Calculated properties

* CuAu-ordered copper indium sulfide in P$\bar{4}$m2, Fe on the Cu site, 1 out of 8: DFT-HSE06 theoretical largest eigenvalue gap in the neighborhood of the Fermi level 0.669 eV, theoretical electronic gap between occupied and empty levels 0.199 eV, total magnetization of the cell 3 μ_B, maximum atom-resolved spin moment 2.829 μ_B [measured: undoped CuInS2 (chalcopyrite, I-42d): band gap 1.53 eV (300 K)]
* YZn3P3 in P63/mmc, neutral Y vacancy, 42-atom cell: GAM (remark: doubtful: the cells may differ in a second way, such as a distortion that only some of them made, so their differences needn't come from the stated change) theoretical largest eigenvalue gap in the neighborhood of the Fermi level 0.611 eV
* Ge2Si in I41/amd, neutral Si vacancy, 30-atom cell: GFN1-xTB (tight binding) theoretical largest eigenvalue gap in the neighborhood of the Fermi level 0.249 eV, theoretical electronic gap between occupied and empty levels 0.000 eV
* CdZn$_5$SeTe$_5$ in P3m1: DFT-HSE06 theoretical largest eigenvalue gap in the neighborhood of the Fermi level 1.882 eV, theoretical electronic gap between occupied and empty levels 1.882 eV
* Mg$_2$Si$_2$P$_3$As in C2, S on the P site (site 1 of 2), dopant: S, 16.7%: DFT-PBEsol theoretical largest eigenvalue gap in the neighborhood of the Fermi level 0.992 eV, theoretical electronic gap between occupied and empty levels 0.000 eV
* Al$_2$PSb in Cm, Sn on the Al site (site 6 of 6), 1 out of 18: DFT-PBEsol theoretical largest eigenvalue gap in the neighborhood of the Fermi level 0.636 eV, theoretical electronic gap between occupied and empty levels 0.000 eV
* CuSiO3 in Pmma, Te substituting for Cu, 1 in 8: r²SCAN+rVV10 (remark: not the ground state; doubtful) theoretical largest eigenvalue gap in the neighborhood of the Fermi level 0.753 eV [measured: undoped CuSiO3 (dehydrated dioptase, R-3): band gap 3.52 eV (powder, 300 K, UV-VIS reflectance)]
* Ba$_2$MgP$_2$ in Ibam, S on the P site, 1 out of 12: DFT-HSE06 theoretical largest eigenvalue gap in the neighborhood of the Fermi level 1.276 eV, theoretical electronic gap between occupied and empty levels 0.000 eV